LDA gives CHI3 (P63) (at 3 GPa) a hole mass (harmonic mean over directions) of 0.587 m_e.

r2SCAN gives IrCu5 (No. 123) a density of 11.73 g/cm³, a mean distance to the nearest neighbour of 2.528 Å, a lattice constant a of 2.615 Å and a mean distance from the Ir site to its 12 nearest neighbours of 2.629 Å.

r2SCAN gives Co3PtNi2 (No. 10) ([010] axis strained by +2.25%, remaining dimensions unchanged) a density of states within about 0.2 eV of the Fermi level of 0.774 states/eV per atom, a spin polarisation near the Fermi level of -64.47 %, a largest spin moment on one atom of 2.082 μB, an energy relative to the unstrained cell of 7.743 meV/atom and a uniaxial stress, positive in tension of 9.033 GPa.

RS-DDH gives C13H10N4Se5 (No. 5) a calculated band gap of 1.71 eV.

PET-OMat-S (machine-learned potential) predicts that CeCoSb2 (No. 129) (+0.8% (110) biaxial strain) has a volume of 23.1 Å³ per atom.

SevenNet-l3i5 (machine-learned potential) predicts that Ni2InCuSn4 (No. 164) has a shear modulus (Hill average) of 21.90 GPa, a Young's modulus (Hill average) of 59.60 GPa, an elastic constant C11 of 97.41 GPa, an elastic constant C12 of 58.24 GPa, an elastic constant C13 of 55.43 GPa and an elastic constant C33 of 110.7 GPa.

PBEsol predicts that CeAg3As2 (No. 164) (remark: doubtful) has a density of states within about 0.2 eV of the Fermi level of 1.562 states/eV per atom.

r2SCAN predicts that Co5Ni7 (Cmmm) has a bulk modulus of 223 GPa.

PBEsol gives ordered PbS0.25Se0.5Te0.25 (No. 22) (+1.5% (110) biaxial strain) (remark: doubtful: it relaxed to a cell whose proportions differ from the given one's by over 8%) a volume of 29.7 Å³ per atom.

As measured, LaTaO4 (Pbca) has a = 7.464, b = 7.829, c = 11.218 Å (diffraction, on the paper's own axes). HSE06 gives LaTaO4 (Pbca) (+1.2% biaxial strain in the (001) plane) a lattice constant a of 7.619 Å, a lattice constant b of 7.992 Å, a lattice constant c of 11.02 Å, a density of 7.598 g/cm³, a mean distance to the nearest neighbour of 2.028 Å and a shortest distance from Ta to its first shell of neighbours of 1.916 Å.

evGW0@r²SCAN predicts that ordered Ta1.5Nb0.5O5 (No. 1) ([100] axis strained by +3%, remaining dimensions unchanged) has a calculated band gap of 4.61 eV.

SevenNet-l3i5 (machine-learned potential) gives MnCo2Se4 (No. 12) a volume of 16.9 Å³ per atom.

PBEsol gives ZnAl2O4 spinel (Fd-3m) (+1% uniaxial strain along [110], other dimensions held) a mean electron effective mass of 0.34 electron masses.

TM predicts that Ag2HgSnS2Se2 (Fmm2) has a reflectance at 589 nm of 27.31 %, a refractive index at 589 nm of 2.920, a refractive index at 193 nm of 2.100 and an extinction coefficient at 193 nm of 1.816.

Measurements on unstrained FeCo2Ga (Fm-3m) find a saturation moment per atom of 1.292 μB. r2SCAN gives Heusler FeCo2Ga (-0.8% (001) biaxial strain) a net magnetic moment of 1.28 μB per atom.

Experiment gives unstrained MgSe (cubic) a density of 4.2 g/cm³. HSE06 predicts that zincblende magnesium selenide (-1.5% (001) biaxial strain) has a density of 3.300 g/cm³, a mean distance to the nearest neighbour of 2.566 Å, a shortest distance from Se to its first shell of neighbours of 2.566 Å, a longest distance from Se to its first shell of neighbours of 2.566 Å and a strain normal to the (001) plane of 2.016 %.